GeTe (germanium telluride) [F-43m]
functional: rev-vdW-DF2
volume: 37.8 Å³/atom
observed: GeTe (Fm-3m): volume 27.27 Å³/atom (diffraction)

PtGe2 (platinum digermanide) [P6/mmm]
functional: DFT (PBEsol)
volume: 16.6 Å³/atom
observed: PtGe2 (Pnnm): volume 17.39 Å³/atom (diffraction)

fluorite-type CuAl2 [Fm-3m]
functional: PBE+D3
volume: 15.6 Å³/atom
observed: CuAl2 (I4/mcm): volume 14.96 Å³/atom (diffraction)

ordered Hf0.5Ti0.5O2 [Pc], uniaxial strain ∥ [001]: -0.75%
functional: DFT (PBEsol)
remark: doubtful
electron effective mass: 2.96 m_e

HfSe2 (hafnium diselenide), 2D sheet, +1.6% in-plane uniaxial strain perpendicular to the shortest lattice vector
functional: MACE-MPA-0 (machine-learned potential)
remark: without LO-TO splitting
highest zone-center phonon: 205 cm-1

MnSeO4 (manganese selenate) [Cmcm]
functional: rev-vdW-DF2
largest spin moment on one atom: 4.420 μB
energy relative to the Pnma structure: -0.80 meV/atom
observed: ordered moment 4.76 μB (α, NiSO4 type, for Mn, 5 K, neutron diffraction)

cubic perovskite SrTaO3 [Pm-3m]
functional: DFT (PBEsol)
volume: 13.0 Å³/atom

ScInO2 [P63/mmc]
functional: MACE-MPA-0 (machine-learned potential)
formation energy: -2.59 eV/atom

cubic perovskite strontium titanate
functional: DFT (PBE)
remark: doubtful
hole mass (harmonic mean over directions): 1.157 m_e

MgGeO2 [P4mm]
functional: SCAN
remark: doubtful
hole mass (harmonic mean over directions): 1.852 m_e

LiIrIn2 [Fm-3m]
functional: DFT-LDA
density of states within about 0.2 eV of the Fermi level: 0.354 states/eV per atom
mean Fermi velocity: 9.129 10⁵ m/s

ZnK6Se4 [P63mc], 0.5 GPa
functional: r2SCAN meta-GGA
lattice constant a: 10.13 Å
lattice constant c: 7.819 Å
density: 2.942 g/cm³
mean distance to the nearest neighbour: 2.923 Å
shortest distance from Se to its first shell of neighbours: 2.522 Å
longest distance from Se to its first shell of neighbours: 2.526 Å